Computed values

VLi2O3 (Cc), (010) facet, 8.5 Å film by PBE+U → ionization potential (IP) 5.05 eV
B1 NaF, neutral point defect Na_i, 32-atom cell by PBEsol (remark: doubtful) → total magnetic moment per cell 0.344 μ_B, maximum atom-resolved spin moment 0.004 μ_B
Ge3Sn (P-4m2) by r2SCAN → DOS near E_F (about ±0.4 eV) 0.049 states/eV per atom
zinc-blende ZnS (F-43m) by PBEsol → computed largest spacing between adjacent energy levels near the Fermi level 1.865 eV, computed E_LUMO − E_HOMO 1.865 eV; vs experiment: band gap 3.8 eV (zincblende, direct)
Ta2BP (R-3m), (11-20) facet, 10.0 Å film by r2SCAN+rVV10 → work function φ 4.51 eV
β-Co by EAM (force field) → average volume per atom 11.3 A^3/atom; vs experiment: volume 11.13 Å³/atom (diffraction)
TiSiC2 (R3m) by PET-MAD-S 1.6 (machine-learned potential) (remark: without LO-TO splitting) → highest Γ-point phonon frequency 781 cm⁻¹
Ga2Co2ZnMn3N2 (Fmmm) by PBE (remark: doubtful) → average volume per atom 11.4 A^3/atom
zinc-blende CdTe (F-43m) by r2SCAN (remark: doubtful: it includes the strain energy of another functional's geometry) → formation enthalpy -0.56 eV/atom; vs experiment: formation enthalpy -102.6 kJ/mol (298 K)
PbSnBr6 (R3), sheet, 2 layers by HSEsol → computed band gap 2.52 eV
Ga2In2SSe3 (P3m1), point defect Zn_Ga (site 2 of 2), 1 in 8 by PBE+D3(BJ) (remark: doubtful) → substitutional energy 0.62 eV
Ge3Si3N8 (R-3m), C substituting for N (next to 3 Ge and 1 Si), 1 in 16 by PBE → cell parameter a 5.694 Å, c-axis length 14.09 Å, average distance from the impurity site to the 4 nearest atoms 1.957 Å, relative change in mean atomic volume 1.047 %
SrCaTi2O6 (Fm-3m) by r2SCAN → density 4.539 g/cm^3, average nearest-neighbor distance 2.101 Å, cell parameter a 7.761 Å, average distance from Sr to its 12 nearest neighbors 2.744 Å, average distance from Ca to its 12 nearest neighbors 2.744 Å
AlB3N3P (Cm) by PBE (remark: doubtful: it includes the strain energy of another functional's geometry) → formation enthalpy -0.59 eV/atom
wurtzite GaSb (P6_3mc), (10-10) facet, 7.5 Å film by LAK (remark: doubtful: it includes the strain energy of another functional's geometry) → γ_surf 0.45 J/m²
Sn3Si (P-4m2) by PBEsol → Voigt–Reuss–Hill shear modulus 27.06 GPa, E_Hill 68.66 GPa, mixing enthalpy (reference states: Si and Sn, both in space group Fd-3m) 102.2 meV per atom, Poisson's ratio (Hill) 0.269, polycrystalline longitudinal elastic wave velocity v_l 4.058 km/s, transverse acoustic velocity v_T in polycrystalline form 2.283 km/s
GaAlP2 (R3m), neutral Al-on-Ga antisite, 28-atom cell, from the pure elements by BLYP (remark: doubtful: it includes the strain energy of another functional's geometry) → ΔE_f -0.90 eV
AgKBr2 (P-3m1) by PW91 → formation enthalpy -1.18 eV/atom
ReMo2S3Se3 (Cm), sheet, 2 layers by PBE+D3(BJ) (remark: doubtful: the cell may not be fully relaxed) → average nearest-neighbor distance 2.436 Å
Si5C3Ge2 (Cm), neutral Ge-on-Si antisite (site 5 of 5), 30-atom cell, from the pure elements by PBE+D3(BJ) (remark: doubtful: it includes the strain energy of another functional's geometry) → ΔE_f 0.54 eV
LuNbO4 (P2/c) by PBEsol → computed band gap 3.34 eV
TiKS2 (R-3m), (11-20) facet, 3.7 Å film by PBE → magnetic moment per atom 0.25 μB per atom
GeSiO4 (P-42_1m) by HSEsol → computed minimum direct band gap 4.960 eV
GaScO3 (Pnma), (100) facet, 8.1 Å film by PBE → γ_surf 1.33 J/m²